DFT results

crystal; space group; case; method; result; experiment
CuV2O5; P-1; -; r2SCAN+U; "shear modulus μ 37 GPa; elastic modulus (E) 99 GPa"; -
tetragonal ordered Hf0.5Ti0.5Ru; P4/mmm, no. 123; -; r2SCAN; "shear modulus μ 112 GPa; elastic modulus (E) 287 GPa"; -
orthorhombic Ac3TaO7; Cmcm, no. 63; -; r2SCAN+rVV10, without spin-orbit coupling, averaged at 300 K, over all directions; direction-averaged hole mass 2.64 mₑ; -
monoclinic ordered Mg0.75Zn1.25PtO4; P2/m, no. 10; -; HSE06; formation enthalpy -1.42 eV atom⁻¹; -
FeB-type ZrGe; -; dilute-limit Cu incorporation; r2SCAN; "E_sol(Cu) 0.38 eV; E_sol(Cu) at the solubility limit 0.55 eV; Cu impurity relaxation volume Ω_rel -1.9 Å³; ΔH_sol(saturation) − ΔH_sol(elemental reference) 0.16 eV"; -
rhombohedral LiBiS2; R-3m, no. 166; -; DD-RSH-CAM with spin-orbit coupling; calculated bandgap difference (lowest direct − fundamental, DD-RSH-CAM) 0.00 eV; -
cubic BaCuSi; P2_13, no. 198; (110) slab; r2SCAN+rVV10; E_vac − EF 2.11 eV; -
monoclinic MnSiAs2O6; P2_1/c, no. 14; -; r2SCAN+U; "ρ_calc 3.49 g/cm³; E_hull (compound itself excluded from the hull) 46 meV/atom"; -
SrBe2As2; P-3m1; -; r2SCAN; "shear modulus μ 49 GPa; elastic modulus (E) 119 GPa"; -
orthorhombic Rb2CaSnO4; Pbcm, no. 57; -; G0W0 with the Bethe-Salpeter equation (from r2SCAN); "calculated optical gap E_opt from G_0W_0 plus the Bethe-Salpeter equation 4.59 eV; lowest direct excitonic transition energy from G₀W₀ and the Bethe–Salpeter equation 4.62 eV; calculated exciton binding energy Eb accounted for in the optical band gap 0.46 eV"; -
orthorhombic CdSe2; Pnnm, no. 58; -; the study of doping limits (r2SCAN+rVV10, against HSE06's band edges); "p-type pinning level E_pin − E_VBM -0.38 eV; n-type doping limit below the conduction band minimum 0.21 eV"; -
MgZr2N3; Pnma; (203) surface; r2SCAN; E_vac − EF 2.24 eV; -
rhombohedral SrSnAs2; R-3m, no. 166; (10-14) slab; r2SCAN; E_surf 0.37 J/m2; -
monoclinic NbO(AsO4); P2_1/c, no. 14; -; r2SCAN; "shear modulus μ 37 GPa; elastic modulus (E) 88 GPa"; -
cubic ordered LiBr0.25Cl0.75; Pm-3m, no. 221; -; r2SCAN; volume per atom 17.7 Å^3/atom; -
orthorhombic Y3O2; Immm, no. 71; -; r2SCAN; bulk elastic modulus 110 GPa; -
monoclinic CoNi3Pt2; C2/m, no. 12; -; r2SCAN; "ρ_calc 13.85 g/cm³; total density of states (TDOS) at EF 0.833 per eV per atom"; -
orthorhombic ordered W0.5Mo0.5S2; Pnma, no. 62; -; r2SCAN+rVV10; "ρ_calc 6.24 g/cm³; E_hull (compound itself excluded from the hull) -2 meV/atom; cohesive energy 5.39 eV atom⁻¹"; -
monoclinic NaAcN2H2; C2/m, no. 12; -; an estimate of Ce³⁺'s light (PBEsol ΔSCF and a learned potential's force constants, scaled to measurement); estimated Ce³⁺ 5d→4f emission energy 2.18 eV; -
monoclinic YCuO2; P2_1/m, no. 11; -; r2SCAN+U; volume per atom 15.6 Å^3/atom; -
Ba2La3As3S2; I4/mmm; -; r2SCAN+rVV10; net magnetization 0.00 μB/atom; -
Hf3N4; Pnma; -; r2SCAN; volume per atom 11.9 Å^3/atom; Hf3N4 (I-43d): volume 10.75 Å³/atom (diffraction)
ZnInAsTe; Pmn21; -; r2SCAN+rVV10; "ρ_calc 5.65 g/cm³; E_hull (compound itself excluded from the hull) 8 meV/atom; cohesive energy 2.91 eV atom⁻¹"; -
tetragonal V3W2Pb2; I4/mmm, no. 139; -; r2SCAN; "max. atomic moment 1.29 μ_B; μ0M 0.00 T; Fermi-level spin polarization magnitude 0.00 %; ferromagnetic stabilization energy relative to the lowest competing magnetic order -20 meV per magnetic atom"; -
monoclinic Ta4CN3; C2, no. 5; -; r2SCAN; volume per atom 10.9 Å^3/atom; -
hexagonal Zr2MoC3; P6_3/mmc, no. 194; (10-11) slab; r2SCAN; E_surf 2.70 J/m2; -
monoclinic NaAg2Mg2Ga3S8; Pc, no. 7; (010) slab; r2SCAN; VBM depth below vacuum 6.11 eV; -
CdSc2S4; Fd-3m; (310) surface; r2SCAN+rVV10; E_surf 0.90 J/m2; -
forsterite (Mg2SiO4); -; (121) slab; r2SCAN; E_surf 1.53 J/m2; -
OI-TiO2; Pbca; -; HSE06; calculated minimum direct band gap 3.80 eV; band gap 3.2 eV (brookite)
beta-CuI; P-3m1, no. 164; -; r2SCAN; bulk elastic modulus 17 GPa; CuI (F-43m): bulk modulus 36.6 GPa (powder, high-pressure neutron diffraction)
KBe6IBr12; R-3; -; r2SCAN+rVV10; "ρ_calc 3.49 g/cm³; E_hull (compound itself excluded from the hull) 77 meV/atom; cohesive energy 3.29 eV atom⁻¹"; -